{"formula": "alpha-N", "sg": "Pa-3", "case": "at 1.5 GPa", "xc": "vdW-DF3-opt1", "remark": "without LO-TO splitting", "highest-frequency Γ mode without LO–TO splitting [cm-1]": 2379, "experiment": "N2 (Pa-3) at ambient pressure: highest zone-centre phonon = 2328 cm⁻¹ (Raman)"}
{"formula": "Ga2S5", "sg": "I4/m", "xc": "DFT-PBEsol", "GH [GPa]": 27.50, "aggregate Young's modulus Y (VRH) [GPa]": 63.36, "stiffness matrix element C11 [GPa]": 72.14, "stiffness matrix element C12 [GPa]": -13.03, "stiffness matrix element C13 [GPa]": 14.25}
{"formula": "In3IrAu2", "sg": "P4/mmm", "xc": "rMS-RPBEl", "formation enthalpy [eV per atom]": -0.05}
{"formula": "Ta6C5", "sg": "C2/m", "case": "+1% biaxial strain in the (001) plane", "xc": "DFT (r2SCAN)", "unit-cell parameter a [angstrom]": 5.500, "b [angstrom]": 9.538, "c-axis length [angstrom]": 5.413, "ρ_calc [g/cm³]": 14.27, "mean nearest-neighbour (NN) spacing [angstrom]": 2.158, "shortest C–neighbor distance in the first coordination shell [angstrom]": 2.128}
{"formula": "BaMg2Sb2", "sg": "Fddd", "xc": "LC-ωPBE", "theoretical lowest direct bandgap [eV]": 4.796}
{"formula": "Sr2ScAuO6", "sg": "Fm-3m", "xc": "r2SCAN+D3(BJ)", "remark": "without LO-TO splitting", "highest-frequency Γ mode without LO–TO splitting [cm-1]": 807}
{"formula": "TiIrRhPt", "sg": "Pmmm", "case": "uniaxially strained by -1.5% along [100]", "xc": "DFT (LDA)", "D(E) averaged from about 0.2 eV below to about 0.2 eV above EF [states/eV per atom]": 0.486, "average Fermi velocity [10⁵ m/s]": 5.397}
{"formula": "N4IBr3Cl4", "sg": "P-1", "xc": "r2SCAN+D3(BJ)", "remark": "doubtful", "average electron effective mass [m₀]": 2.29}
{"formula": "Cu2HgTiTe4", "sg": "I-42m", "xc": "DFT (r2SCAN)", "volume [Å³/atom]": 28.9}
{"formula": "Rb2I2BrCl", "sg": "Cm", "case": "1/1 SL", "xc": "N12", "mean electronic dielectric constant ε∞": 3.188, "orientationally averaged refractive index in the long-wavelength limit": 1.786}
{"formula": "Gd3ScC", "sg": "Pm-3m", "xc": "optB86b-vdW+U", "magnetization M [μ_B/atom]": 4.67}
{"formula": "ScInAl2N4", "sg": "R-3m", "case": "(0001) plane strained biaxially by -1.2%", "xc": "PET-OMAD-S (machine-learned potential)", "volume [Å³/atom]": 9.9}
{"formula": "NiO2", "sg": "P63mc", "case": "+1.5% equibiaxial strain in (0001), other strain components zero", "xc": "vdW-DF-cx", "remark": "doubtful: it relaxed to a cell whose proportions differ from the given one's by over 8%; without LO-TO splitting", "highest-frequency Γ mode without LO–TO splitting [cm-1]": 638}
{"formula": "Ta2MoW3", "sg": "Cmmm", "xc": "MACE-MPA-0 (machine-learned potential)", "remark": "without LO-TO splitting", "highest-frequency Γ mode without LO–TO splitting [cm-1]": 215}
{"formula": "Si4GeSn3", "sg": "P2", "xc": "PET-OMat-S (machine-learned potential)", "lowest zone-center optical phonon frequency (negative if imaginary) [cm-1]": 50.47}
{"formula": "PbCdSSe", "sg": "P63mc", "case": "lattice parameters set to HgCdSSe values", "xc": "DFT-PBEsol", "theoretical lowest direct bandgap [eV]": 1.240}
{"formula": "Y2Sc3AgSe8", "sg": "R3m", "xc": "MACE-MPA-0 (machine-learned potential)", "volume [Å³/atom]": 27.4}
{"formula": "SrCaLa4In2N2", "sg": "I4/mmm", "xc": "PET-MAD-S 1.6 (machine-learned potential)", "formation enthalpy [eV per atom]": -1.00}
{"formula": "B2 IrAl", "sg": "Pm-3m", "case": "uniaxially strained by -0.75% along [001]", "xc": "PET-OMat-S (machine-learned potential)", "elastic strain energy [meV per atom]": 0.490, "uniaxial stress σ (positive in tension) [GPa]": -1.602}
{"formula": "TiCrC2", "sg": "R3m", "xc": "hybrid DFT (HSE06)", "remark": "without LO-TO splitting", "highest-frequency Γ mode without LO–TO splitting [cm-1]": 748}
{"formula": "MgNbCu4", "sg": "F-43m", "xc": "DFT-PBEsol", "lowest zone-center optical phonon frequency (negative if imaginary) [cm-1]": 97.72}
{"formula": "BaCaLi2P2", "sg": "P-3m1", "xc": "DFT-PBEsol", "hole eff. mass (directional harmonic avg.) [m₀]": 0.221, "GH [GPa]": 35.20, "aggregate Young's modulus Y (VRH) [GPa]": 84.86, "stiffness matrix element C11 [GPa]": 102.5, "stiffness matrix element C12 [GPa]": 20.83}
{"formula": "BaCaSbF", "sg": "P4/nmm", "xc": "DFT (r2SCAN)", "formation enthalpy [eV per atom]": -2.31}
{"formula": "Nb2VMo", "sg": "P4/mmm", "xc": "DFT-PBEsol", "volume [Å³/atom]": 15.8}